Simulation summary

When BaB2GeO6 [R-3] is calculated with DD-r²SCANH, the theoretical electronic band gap is 7.9 eV.

When Pt6CrMo [P4/mmm] (biaxial ε_∥ = +2%, (100) plane) is calculated with r2SCAN, the V/N is 15 Å3/atom.

We ran PBEsol on Ga6As3P2Sb [Cm] and found that its V/N is 23 Å3/atom.

In experiments on Sr3SiO (Pnma), the band gap is 0.84 eV (powder, diffuse reflectance). We ran HSE06 on Sr3SiO [Imma] and found that its theoretical electronic band gap is 0.6 eV.

When Pd3Ru [Pm-3m] is calculated with TM, the E_f is 0.2 eV per atom.

Experimentally, MoSSe (Janus 1H monolayer, P3m1) has an optical gap of 1.75 eV (monolayer, 77 K, photoluminescence). We ran r²SCAN+D3(BJ) on MoSSe [Cm] and found that its theoretical electronic band gap is 1.0 eV.

When ordered Mg2Si0.5Ge0.5O4 [F-43m] is calculated with HSE06, the lattice parameter along the a axis is 8.153 Å, the ρ is 3.994 g/cm^3, the average nearest-neighbour interatomic distance is 1.810 Å, the smallest first-neighbour distance of silicon is 1.671 Å and the largest Si–ligand distance in the first coordination shell is 1.671 Å.

When Ni2Sn3 [P-3m1] is calculated with PBEsol, the N(E) within ~0.2 eV of E_F is 0.522 states/eV per atom.

We ran WC on BaSrIn4O8 [P-31m] and found that its harmonic mean of the directional hole effective masses is 2.965 m₀.

When EuCoRh4P2 [Immm] is calculated with PBEsol, the lowest Γ-point phonon frequency excluding acoustic modes (imaginary reported as negative) is 96.96 cm⁻¹.

When BiSrCs [P4/nmm] is calculated with mBJ, the electron effective mass is 0.25 m₀.

When ordered Zr0.75Ti0.25Sb0.5As0.5 [P-3m1] (P3m1 chemical order, 5% hetero-pairs) is calculated with HSE06 (remark: doubtful: it includes the strain energy of another functional's geometry), the E_rel (reference: P3m1 ordering, 20% unlike pairs) is 2.885 meV/atom.

When ordered Al0.5Ga0.5Te [Cm] is calculated with HLE17, the harmonic mean of the directional hole effective masses is 0.416 m₀.

When W3NbS7Se [P3m1] (biaxial ε_∥ = +0.75%, (0001) plane) is calculated with GFN1-xTB (tight binding), the N(E) within ~0.4 eV of E_F is 0.312 states/eV per atom.

We ran r2SCAN on PtCu3 [Pmm2] (-2% uniaxial strain along [010]) and found that its N(E) within ~0.2 eV of E_F is 0.304 states/eV per atom, its mean magnitude of the group velocity on the Fermi surface is 6.681 10⁵ m/s, its strain energy is 3.953 meV/atom and its applied uniaxial stress (σ > 0 for tension) is -4.688 GPa.

We ran PBEsol on MgCd2Zn3S6 [P3m1] (+2% biaxial strain in the (11-20) plane) and found that its V/N is 22 Å3/atom.

We ran GLLB-SC on BiHgSrNa [F-43m] (biaxial ε_∥ = -3%, (001) plane) and found that its electron effective mass is 0.21 m₀.

When VNi3Si2 [P-6m2] is calculated with MS0, the N(E) within ~0.2 eV of E_F is 0.683 states/eV per atom.

When Nb6C5S [P-31m] is calculated with PBEsol, the E_f is -0.5 eV per atom.

We ran PBEsol on PdMoO4 [P2/c] and found that its V/N is 11 Å3/atom.

When ordered SrNi2Mg1.5Zn1.5 [P6/mmm] is calculated with HSE06 (remark: doubtful: it includes the strain energy of another functional's geometry), the E_f is -0.1 eV per atom.

When ZnAs2 (monoclinic, P21/c) is measured, the band gap is 1.05 eV (exciton optical spectroscopy). When ZnAs2 [I4122] is calculated with HSEsol, the theoretical E_g^dir is 1.399 eV.

We ran optB88-vdW on RhAuS2 [P2/c] and found that its theoretical electronic band gap is 0.3 eV.

When C40H24S2 [P-1] (at 2 GPa) is calculated with rVV10, the electron effective mass is 0.57 m₀.